Simulation summary

cyclododecasulfur (S)
functional: r2SCAN+D3(BJ)
volume: 25.5 A^3/atom
expt.: volume 26.05 Å³/atom (diffraction)